Calculated properties

- Ni3AgSn2Sb (Cm, #8): MACE-MPA-0 (machine-learned potential) shear modulus (Hill average) 33.24 GPa, Young's modulus (Hill average) 88.56 GPa, Poisson's ratio (Hill average) 0.332, longitudinal speed of sound in a polycrystal 3.925 km/s, transverse speed of sound in a polycrystal 1.967 km/s, elastic Debye temperature 251.8 K
- Cu7In (Fm-3m, #225), neutral V_In defect, 32-atom cell: HSE03 density of states within about 0.4 eV of the Fermi level 0.229 states/eV per atom
- L12 AuCu3 (Pm-3m), Ag substituting for Cu, 1 in 24: GGA-PBEsol substitution energy 0.31 eV
- Mo4S5Te3 (Pm), neutral Te-on-S antisite (site 5 of 5), 24-atom cell, from the pure elements: DFT-LDA (remark: doubtful: it includes the strain energy of another functional's geometry) formation energy 1.06 eV
- rocksalt lanthanum monotelluride (Fm-3m, #225): r²SCAN volume 34.2 Å³ per atom; vs expt.: volume = 33.32 Å³/atom (diffraction)
- PdAuIn4 (P4/mmm, #123): r2SCAN+D3(BJ)-ATM density of states within about 0.4 eV of the Fermi level 0.347 states/eV per atom
- Ti5Al2C3 (R-3m), Ru substituting for Al, 1 in 8: GGA-PBEsol density of states within about 0.4 eV of the Fermi level 0.465 states/eV per atom
- AgSn2Sb3 (Cc, #9), neutral V_Sb defect (site 3 of 3), 36-atom cell, from the pure elements: optB88-vdW (remark: doubtful: it includes the strain energy of another functional's geometry) formation energy 0.02 eV
- Sn5Se5S (C2/m), (010) surface, 8.7 Å film: HSE (remark: doubtful: it includes the strain energy of another functional's geometry) surface energy 0.19 J/m²
- Sc2GaAl2N5 (R-3m, #166), Sn_Ga defect, 1 in 4: r2SCAN+D3(BJ) substitution energy 2.21 eV
- CoCl3 (cobalt trichloride) (P-31m, #162), two-dimensional structure, 2 layers: r2SCAN+rVV10 ionization energy 7.13 eV
- CaPt4Au8 (C2/m, #12), Ag_Au defect (next to 6 Au and 4 Pt), 1 in 16: GGA-PBEsol density of states within about 0.4 eV of the Fermi level 0.468 states/eV per atom
- NiSiO3 (C2/c), (001) surface, 7.3 Å film: r2SCAN+rVV10 (remark: doubtful: the cells may differ in a second way, such as a distortion that only some of them made, so their differences needn't come from the stated change) electron affinity 5.03 eV
- HfMnIr2 (Fm-3m): r²SCAN magnetic moment 1.25 μB per atom
- Ta3Sn (P4/mmm, #123), Bi_Sn defect, 1 in 8: r²SCAN lattice constant a 4.430 Å, lattice constant c 3.797 Å, mean distance from the doped site to its 12 nearest neighbours 3.012 Å, change in volume per atom 0.543 %
- Be3HgZn2Te6 (Cm): r²SCAN hole mass (harmonic mean over directions) 0.469 m_e